First-principles data

compound, symmetry, system, functional, volume [Å³ per atom], expt.
hexagonal WSi2, P6222, +1% uniaxial strain along [0001], GGA-PBEsol, 13.4, unstrained WSi2 (I4/mmm): volume = 13.48 Å³/atom (diffraction)